First-principles data

| Crystal | Space group | System | Theory | Theoretical band gap [eV] | experiment |
|---|---|---|---|---|---|
| TlSe-type InGaTe₂(100) slab | - | 8.3 Å thick layer | HISS | 0.90 | - |
| Ti₃MoCo₂ | - | thin (101)-oriented layer, ~9 Å thick ({310} of the parent cubic lattice) | HSE06 | 0.00 | - |
| YNi2Sb2 | P4/nmm | - | OFR2 | 0.00 | - |
| In₂AlN₂As(100) slab | Imm2 | 9.2 Å thick layer | HSE06 | 1.30 | - |
| RhAgTe₄ | P2/m | - | PBEsol+DMFT | 0.00 | - |
| Ti2MoMn3 | - | (110) film, about 8 Å thick, with Co for the outermost Mn | HSE06 | 0.00 | - |
| Sr₂Ag₂ZrS₅ | C2/m | - | HISS | 1.57 | - |
| Co₂PdCuO | P4/mmm | - | r²SCAN-L | 0.00 | - |
| Mg₃La₄Y(110) slab | P4/mmm | 13.6 Å thick layer | HSE06 | 0.00 | - |
| Ti₄MoN₄(100) slab | I4/m | 13.2 Å thick layer | HSE06 | 0.00 | - |
| Sc3HfCu2 | P4/mmm | (110) surface, 9.0 Å film | HSEsol+SOC | 0.00 | - |
| Rh2CoSe6 | C2/m | (100) surface, 9.1 Å film | HISS | 0.00 | - |
| Ta2BP | P63/mmc | (11-20) surface, 5.0 Å film | HSE06 | 0.00 | - |
| AsSe₂ | C2/m | 2D sheet, layer count 1 | HSE12s | 1.42 | - |
| PtNi₅Al₆(010) slab | Cmmm | 18.5 Å thick layer | HISS | 0.00 | - |
| Cu₄Al₃(112̄0) slab | R3m | 4.1 Å thick layer | OFR2 | 0.00 | bulk Cu4Al3 (monoclinic): band gap 0 eV (metallic, no gap) |
| Lu₂Hf₄C₃N₃ | P2/m | - | HSE06 | 0.00 | - |
| Y₂Cu₂Ga(110) slab | Cmmm | 3.9 Å thick layer | HSE06 | 0.00 | - |
| Au4Li3 | Immm | - | r²SCAN+SOC | 0.00 | - |
| gadolinium niobate(001) slab | P2/c | 10.6 Å thick layer | HSE03 | 4.80 | GdNbO4 (C2/c): optical gap 4.93 eV (from a fit that allows for excitons, at an unstated temperature, by diffuse reflectance, on a powder) |
| Th₂Al₂C₃(010) slab | Pnnm | 11.5 Å thick layer | HSE06 | 0.00 | - |
| Ti₅VRh₆(001) slab | Immm | 12.1 Å thick layer | HISS | 0.00 | - |
| NbSn₂(100) slab | I4/mmm | 3.6 Å thick layer | AM05 | 0.00 | bulk NbSn2 (Fddd): band gap 0 eV (a metal, no gap) |
| sodium bismuthide(101̄0) slab | P3̄c1 | 13.5 Å thick layer | HSE06 | 0.28 | Na3Bi (P63/mmc): band gap 0.3 eV (film, 2 layers, 5 K, scanning tunnelling spectroscopy) |